DFT results

## rutile GeO2, lithium-for-germanium substitution (LiGe), substituted fraction x = 1/8
DD-RSH-CAM results
calculated largest energy gap near the Fermi level: 1.783 eV
calculated occupied-unoccupied gap: 0.000 eV
net spin magnetisation per cell: 3 μB
maximum site-projected spin moment: 0.628 μB
lab value: undoped GeO2 (rutile, P42/mnm): band gap = 4.68 eV (10 K, optical absorption)

## HgCrF6 (space group R-3, #148), neutral argon at an interstitial site (Ar_i), 32 atoms per supercell, pure elements as reference
GAM results
remark: doubtful: it includes the strain energy of another functional's geometry
E_f: 2.2 eV

## Cd3Zn2S3Te2 (space group I-4m2, #119), (100) facet, 4.2 Å thin film
PBEsol results
valence band maximum below the vacuum level: 5.1 eV

## Ni3In4 (space group C2/m)
MACE-MPA-0 (machine-learned potential) results
ΔE_f: -0.1 eV per atom

## Ti6CuTe2 (space group P-62m), (10-10) surface, 12.2 Å film
PET-MAD-S 1.6 (machine-learned potential) results
γ_surf: 1.4 J/m²

## Ca2AuP (space group Cm, #8)
r2SCAN results
Voigt–Reuss–Hill shear modulus: 19.28 GPa
polycrystalline Young's modulus (Hill): 49.90 GPa
ν_H: 0.294
longitudinal acoustic velocity (polycrystalline average): 3.733 km s⁻¹
transverse wave speed c_T in a polycrystalline solid: 2.017 km s⁻¹
θ_D^el: 223.4 K

## FeNi3B2 (space group Fmm2)
PBEsol results
DOS within ~0.4 eV of E_F: 0.799 states/eV per atom
spin polarisation in the vicinity of the Fermi level: -24.51 %
maximum site-projected spin moment: 1.665 μB

## CuInTe2 (space group R3m, #160), neutral indium monovacancy (VIn), supercell of 28 atoms
PBEsol results
DOS within ~0.4 eV of E_F: 0.357 states/eV per atom

## ZrRhSb (space group F-43m)
HSE06 results
remark: doubtful: differences from other cells or methods may come from unequal k-meshes, smearings or other settings
calculated largest energy gap near the Fermi level: 1.572 eV

## moissanite-6H (SiC), beryllium-for-silicon substitution (BeSi) (site 3 of 3), substituted fraction x = 1/24
PBEsol results
calculated largest energy gap near the Fermi level: 1.428 eV
calculated occupied-unoccupied gap: 0.000 eV
lab value: undoped SiC (6H, P63mc): band gap = 3.02 eV

## Ir2Ni (space group Immm, #71), (100) facet, 12.1 Å thin film
HSE06 results
calculated E_gap: 0.0 eV

## MoVSe2Te2 (space group Pm, #6)
optB86b-vdW results
remark: doubtful: it includes the strain energy of another functional's geometry
ΔE_f: -0.5 eV per atom